According to r²SCAN, RhSi$_3$P$_3$ (space group P2$_1$) has an electron effective mass m$_n$* (density of states) of 1.9 m₀, an effective density of states at the conduction band edge at 300 K of 6.5e+19 cm^-3, an energy difference between the first and second conduction bands of 0.00 eV, an effective mass (holes) of 0.76 m₀, a hole density-of-states effective mass of 2.2 m₀ and a N$_v$ at 300 K of 8.2e+19 cm^-3.
At the HSE level, CH$_3$CsN$_2$O (space group P2$_1$2$_1$2$_1$) shows a computed bandgap of 5.82 eV.
At the r²SCAN level, Hf2TiIn3 (space group Cmmm) shows a Ti-site μ$_{spin}$ magnitude (incl. SOC) of 0.99 μ_B.
According to r²SCAN, MgPt (space group P4/mmm) has a ΔE$_f$ of -0.91 eV per atom. Experiment gives MgPt (P213) a formation enthalpy of -157 kJ/mol, or -0.816 eV per atom (give or take 0.022, at 298 K, by solution calorimetry).
According to r²SCAN+U, Na$_4$LiFeF$_8$ (space group Cmmm) has an electron effective mass m$_n$* (density of states) of 36 m₀, an effective density of states at the conduction band edge at 300 K of 5.4e+21 cm^-3, an energy offset of the next same-spin conduction band of 0.01 eV, an energy offset to the CBM of the other spin channel of 2.79 eV, an effective mass (holes) of 12 m₀ and a hole density-of-states effective mass of 9.4 m₀.
At the r²SCAN level, Ba3Ga4Al2 (space group C2/m) shows an average interband ε₂ between 800 and 2500 nm of 20.
At the r²SCAN level, La$_2$Rh$_5$InSi$_2$ (space group P4/mbm) shows a mean atoms-in-molecules (AIM) basin volume for La of 19.2 Å3, a mean atoms-in-molecules (AIM) basin volume for Rh of 19.6 Å3, a mean atoms-in-molecules (AIM) basin volume for In of 20.0 Å3 and a mean atoms-in-molecules (AIM) basin volume for Si of 11.2 Å3.
At the r²SCAN+rVV10 level, InSiTe$_3$ (space group P$\bar{3}$1m) shows an electric field gradient V$_{zz}$ at In of -1.13 ×10²¹ V/m², a quadrupole asymmetry parameter for indium of 0.00, an abs(C$_Q$) for In of 21.2 MHz, a highest nuclear quadrupole resonance frequency of indium of 3.53 MHz, an electric field gradient V$_{zz}$ at Si of -2.73 ×10²¹ V/m² and a quadrupole asymmetry parameter for silicon of 0.00.
According to r²SCAN, La2PtAl (space group Amm2) has an imaginary part of the interband dielectric function at 3 eV of 8.0 and an imaginary part of the interband dielectric function at 5 eV of 6.6.
At the r²SCAN level, NaMnTiS$_4$ (space group P2/m) shows a Drude plasma energy ħΩ_p of 1.27 eV, a v$_F$,rms of 2.80 ×10⁵ m/s, an electrical resistivity times electron MFP of 92.3 ×10⁻¹⁶ Ω m², a minimum plasma frequency of 0.30 eV, a largest principal value of ω$_p$ of 1.82 eV and a resistivity–mean free path product along the best axis of 47.9 ×10⁻¹⁶ Ω m².
At the r²SCAN+rVV10 level, RaDyAgTe3 (space group Cmcm) shows a volume per atom of 33.0 Å^3/atom.
At the r²SCAN+U level, FeTiMoO$_6$ (space group P4$_2$nm) shows a density ρ of 5.02 g cm⁻³.
According to r²SCAN, Ni$_5$AlSi (space group P4/mmm) has a R at λ = 450 nm of 55 %, a R at λ = 550 nm of 63 %, a R at λ = 633 nm of 67 % and a R at λ = 650 nm of 68 %.
At the r²SCAN+U level, double perovskite Ca$_2$FeSbO$_6$ shows an effective mass of electrons of 2.00 m₀.
According to r²SCAN+rVV10, BaSrCuGa (space group R3m) has a number of 5p electrons per barium atom in filled states of 6.0, a DOS-weighted average of E − E$_F$ over occupied Ba 5p states of -14.15 eV, a number of 3d electrons per copper atom in filled states of 9.8, a DOS-weighted average of E − E$_F$ over occupied Cu 3d states of -3.02 eV, a number of 4s electrons per gallium atom in filled states of 1.6 and a DOS-weighted average of E − E$_F$ over occupied Ga 4s states of -5.98 eV.
At the r²SCAN level, CaIrGe2Si (space group I4mm) shows a D(E$_F$) with spin-orbit interaction of 0.34 per eV per atom.